[LDA] ReWNbS₆ (Cm), two-dimensional (2D) nanosheet, 1L: VBM depth below vacuum = 5.97 eV
[HSE06+D3(BJ)] wurtzite ZnSe, (10-10) slab, 10.5 Å slab: VBM depth below vacuum = 6.32 eV; vs observed: ZnSe (F-43m): ionisation energy = 6.76 eV
[GGA-PBE] ordered GaAs₀.₅Sb₀.₅ (P3m1), (11-20) slab, 4.2 Å slab: VBM depth below vacuum = 5.24 eV
[PBEsol+D3] Cd₂MgS₂Se (P3m1), (11-20) slab, 4.2 Å slab: VBM depth below vacuum = 6.13 eV
[PBE0@PBE] Ge₅Si (I-4m2), (100) slab, hydrogen-terminated film, 8.1 Å thick: VBM depth below vacuum = 5.21 eV
[PBE0@PBE] alpha-PtO₂ (P-3m1), two-dimensional (2D) nanosheet, N = 2 layers: VBM depth below vacuum = 8.53 eV
[GGA-PBE] thortveitite-type Mg₂As₂O₇, (110) slab, 10.4 Å slab: VBM depth below vacuum = 7.63 eV
[GGA-PBE] 1T-HfSe₂ (P-3m1), two-dimensional (2D) nanosheet, 1L: VBM depth below vacuum = 5.51 eV
[r2SCAN+D3(BJ)-ATM] AlGaCu₂O₄ (P-3m1), (11-20) slab, 5.9 Å slab: VBM depth below vacuum = 4.79 eV
[r2SCAN+D3(BJ)] ZrTiO4 (Pmma), (100) surface, 3.9 Å film: VBM depth below vacuum = 7.37 eV
[PBE+D3] rhombohedral Bi₂Se₃, two-dimensional (2D) nanosheet, N = 3 layers: VBM depth below vacuum = 5.58 eV
[GGA-PBEsol] BN (F-43m), (110) slab, 7.7 Å slab: VBM depth below vacuum = 6.62 eV
[LDA] WS2 (P63/mmc), sheet, 2 layers: VBM depth below vacuum = 5.51 eV; vs observed: WS2 (R3m): ionisation energy = 5.74 eV (film, 1 layer)
[r²SCAN] VNbO₄ (I4₁md), (110) slab, 4.7 Å slab: VBM depth below vacuum = 5.46 eV
[GGA-PBEsol] Bi₂O₂Te (I4/mmm), (101) slab, 7.6 Å slab: VBM depth below vacuum = 4.14 eV
[GGA-PBEsol] TaCuO₃ (R-3c), (11-20) slab, 5.2 Å slab: VBM depth below vacuum = 5.69 eV